antiferroelectric orthorhombic lead hafnium oxide, neutral Hf vacancy, 40-atom cell, from the pure elements by PBEsol (remark: doubtful) -> E_f 13.74 eV
Zr2Sc4VTe2 in Amm2, no. 38 by PBE -> average DOS within approximately ±0.4 eV of the Fermi level 0.847 states/eV per atom
ScHfRu2 in P4/mmm, no. 123 by PET-OMAD-S (machine-learned potential) -> lowest ω_opt(Γ) (< 0 if imaginary) 108.6 cm-1
zinc blende Sn0.5Ge0.5, neutral Sn-on-Ge antisite, 32-atom cell, Sn-rich by revPBE -> E_f 0.13 eV
Ga5Al2PAs6 in R3m, no. 160, neutral P self-interstitial, 42-atom cell by PBE -> maximum atomic displacement in the host lattice 0.819 Å
GaAl3B2As6 in Cm by PBE -> ΔE_f -0.15 eV atom⁻¹
SnSSe in P21/m, no. 11, two-dimensional crystal, 1 layer by HSE06@PBE -> calculated band gap E_g 1.69 eV [lab value: SnSSe (alloy, P-3m1): band gap = 1.59 eV (nanostructure, diffuse reflectance)]
β-CdH2O2, two-dimensional crystal, 4 layers by r2SCAN+rVV10 -> E_vac − E_VBM 4.48 eV
strontianite (strontium carbonate) in Pnma, no. 62, (001) face, 16.8 Å film by CHGNet 0.3.0 (machine-learned potential) -> surface energy σ 0.40 J/m^2
In7Bi in P-6m2, no. 187, neutral In vacancy (site 2 of 3), 24-atom cell, In-rich by PBE+D3(BJ) (remark: doubtful: it includes the strain energy of another functional's geometry) -> E_f 0.41 eV
berndtite (tin(IV) sulfide) in P-3m1, no. 164, two-dimensional crystal, 4 layers by HSE06 -> calculated minimum direct energy gap 2.517 eV [lab value: bulk SnS2 (CdI2 type, P-3m1): smallest direct gap = 2.88 eV (single crystal, forbidden direct transitions, optical absorption)]
GeC7 in P-43m, neutral Ge vacancy, 64-atom cell, Ge-rich by r2SCAN (remark: doubtful: it includes the strain energy of another functional's geometry) -> E_f 2.78 eV
FeNi3B2 in Fmm2, no. 42, (110) face, 7.2 Å film by PBEsol (remark: not the ground state) -> average DOS within approximately ±0.2 eV of the Fermi level 0.847 states/eV per atom, spin polarisation near the Fermi level -43.71 %, largest single-site spin moment (m_max) 2.523 Bohr magnetons
Cu3Au-type VPt3, (111) face, 4.5 Å film by r2SCAN (remark: doubtful: it includes the strain energy of another functional's geometry) -> surface energy σ 1.86 J/m^2
tantalum(V) oxide in Cmmm, no. 65, neutral O vacancy (site 1 of 3), under -1% of biaxial strain in the (001) plane, 28-atom cell, Ta-rich by LDA (remark: doubtful: it includes the strain energy of another functional's geometry) -> E_f 1.97 eV
Hf4SiGe3O16 in P-43m, no. 215 by PBE -> volume per atom 25.1 Å³/atom